Simulation summary

Formula; Symmetry; lab value; Theory; Result
SrAg2TeO6; P2_1/c; -; HSE06 hybrid DFT; "sizes of the largest moments within atomic spheres (Ag) 0.43 μB; sizes of the largest moments within atomic spheres (O) 0.16 μB"
TlCuCoCl6; P1; -; HSE06 hybrid DFT; "sizes of the largest moments within atomic spheres (Co) 2.67 μB; sizes of the largest moments within atomic spheres (Cu) 0.65 μB"
SrCo(PO4)2; C2/m; -; HSE06 hybrid DFT; sizes of the largest moments within atomic spheres (Co) 0.85 μB
CaLaCoNbO6; Pc; -; HSE06 hybrid DFT; sizes of the largest moments within atomic spheres (Co) 2.63 μB
CoMnO4; C2/m; -; HSE06 hybrid DFT; "sizes of the largest moments within atomic spheres (Mn) 2.68 μB; sizes of the largest moments within atomic spheres (Co) 1.10 μB"
Ag4Br5F2; C2/m; -; HSE06 hybrid DFT; "sizes of the largest moments within atomic spheres (Ag) 0.29 μB; sizes of the largest moments within atomic spheres (Br) 0.21 μB"
BiNiO3; R3; BiNiO3 (P-1): ordered moment 1.76 μB (for Ni, 5 K, neutron powder diffraction); HSE06 hybrid DFT; sizes of the largest moments within atomic spheres (Ni) 1.70 μB
TlAgF5; Immm; -; HSE06 hybrid DFT; sizes of the largest moments within atomic spheres (Ag) 0.59 μB